Calculated properties

LuNi4Cd (F-43m); r2SCAN+rVV10; volume: 13.5 Å³/atom
KBa2VO5 (Cc); DFT (r2SCAN); volume: 17.4 Å³/atom
SmPd2P2 (I4/mmm); DFT (r2SCAN); volume: 16.8 Å³/atom
BaRh2Si2 (I4/mmm); DFT (r2SCAN); volume: 20.6 Å³/atom
TiNb2Ru5Ge2 (R-3m); DFT (r2SCAN); volume: 14.5 Å³/atom
TaNbO2N2 (P-1); r2SCAN+rVV10; volume: 10.6 Å³/atom
Rb3GaTe3 (C2/m); DFT (r2SCAN); volume: 43.7 Å³/atom
CsNaPd4As4 (C2/m); DFT (r2SCAN); volume: 23.5 Å³/atom
Gd7Y3Pd6 (P-62m); DFT (r2SCAN); volume: 24.7 Å³/atom
KCu2S2 (I4/mmm); DFT-PBE; volume: 19.7 Å³/atom
rhombohedral CsGeI3; r2SCAN+rVV10; volume: 42.0 Å³/atom; vs measured: volume 42.79 Å³/atom (293 K, diffraction)
K2NaScBr6 (P21/c); DFT (r2SCAN); volume: 31.4 Å³/atom
ErAuH (R-3m); DFT (r2SCAN); volume: 17.2 Å³/atom
ScIrBi (I4mm); r2SCAN+rVV10; volume: 22.1 Å³/atom
CsBeBN2 (Cm); r2SCAN+rVV10; volume: 14.3 Å³/atom
Rh5Te (P4/nmm); DFT (r2SCAN); volume: 17.4 Å³/atom
Ir7Al (Fm-3m); DFT (r2SCAN); volume: 14.1 Å³/atom
MgCu2-type CaAl2; DFT-PBE; volume: 21.4 Å³/atom; vs measured: volume 21.49 Å³/atom (diffraction)
LuSI (Pmmn); rev-vdW-DF2; volume: 32.2 Å³/atom
Tl3AsO4 (P6_3); r2SCAN+rVV10; volume: 19.7 Å³/atom
half-Heusler TiRuSb (F-43m); DFT (r2SCAN); volume: 19.2 Å³/atom
LaLuO2Br2 (Pmma); DFT (r2SCAN); volume: 21.9 Å³/atom
SrRhGa (P4/nmm); r2SCAN+rVV10; volume: 23.4 Å³/atom
tetrataenite (FeNi); DFT-PBE; volume: 11.3 Å³/atom; vs measured: volume 11.49 Å³/atom (diffraction)
GaAlPS (R3m); r2SCAN+rVV10; volume: 20.9 Å³/atom
PbP2O7 (P2_1); r2SCAN+rVV10; volume: 13.8 Å³/atom
ThPd2Ge2 (I4/mmm); DFT (r2SCAN); volume: 18.9 Å³/atom
Rb3GaO3 (C2/m); DFT (r2SCAN); volume: 20.0 Å³/atom
ZrIn3 (I4/mmm); r2SCAN+rVV10; volume: 22.1 Å³/atom
RuIrP (Pnma); DFT-PBEsol; volume: 13.5 Å³/atom
AcSBr (P6_3mc); DFT (r2SCAN); volume: 34.3 Å³/atom
BeO (Pbam); r2SCAN+rVV10; volume: 6.9 Å³/atom; vs measured: BeO (P63mc): volume 6.90 Å³/atom (diffraction)